Computed values

Ca1 Cd2 O3 (P-3m1, No. 164) was studied in HSE06, where its computed minimum direct energy gap equals 2.33 eV.
moganite (SiO2) was studied in HSE06, where its computed minimum direct energy gap equals 8.02 eV. In experiments on SiO2 (P42/mnm), the optical gap is 8.75 eV (single crystal, 290 K, optical absorption threshold).
As1 In1 Se1 (P21/m, No. 11) was studied in HSE06, where its computed minimum direct energy gap equals 1.19 eV and its computed energy gap including spin-orbit interaction equals 0.90 eV.
I4 Zr1 (P2/c, No. 13) was studied in HSE06, where its computed minimum direct energy gap equals 2.58 eV and its computed energy gap including spin-orbit interaction equals 2.28 eV.
Ca3 O7 Sn2 (Cmc21, No. 36) was studied in HSE06, where its computed minimum direct energy gap equals 4.48 eV and its computed energy gap including spin-orbit interaction equals 4.45 eV.
Within HSE06, Bi2 O6 W1 (Aea2, No. 41) is found to have a computed minimum direct energy gap of 3.55 eV, a ρ of 9.12 g/cc and an energy above the convex hull of competing phases of -37 meV atom⁻¹. In the lab, Bi2 O6 W1 (Pca21) shows a density of 9.5 g/cm³.
Al1 K1 Te2 (I4/mcm, No. 140) was studied in HSE06, where its computed minimum direct energy gap equals 2.54 eV and its computed energy gap including spin-orbit interaction equals 2.26 eV.
HgInAlO4 (Imma) was studied in HSE06, where its computed minimum direct energy gap equals 2.08 eV.
Within HSE06, kesterite Ag2ZnGeS4 (I-4) is found to have a computed minimum direct energy gap of 2.17 eV, a ρ of 4.59 g/cc and an energy above the convex hull of competing phases of -19 meV atom⁻¹. Experiment gives Ag2ZnGeS4 (tetragonal) a density of 4.6799 g/cm³ (calculated from X-ray lattice parameters). Experiment gives Ag2ZnGeS4 (tetragonal, I-42m) a band gap of 2.5 eV.
Within HSE06, As1 In1 O3 (Pnma, No. 62) is found to have a computed minimum direct energy gap of 3.44 eV, a ρ of 6.32 g/cc and an energy above the convex hull of competing phases of 70 meV atom⁻¹.
Within HSE06, K-phase YSiO2N (C2/c) is found to have a computed minimum direct energy gap of 5.78 eV.
Within HSE06+D3, Br2 Ge1 I2 Mg1 (R-3m, No. 166) is found to have a computed minimum direct energy gap of 2.83 eV, a computed energy gap including spin-orbit interaction of 2.43 eV, a ρ of 4.63 g/cc and an energy above the convex hull of competing phases of 121 meV atom⁻¹.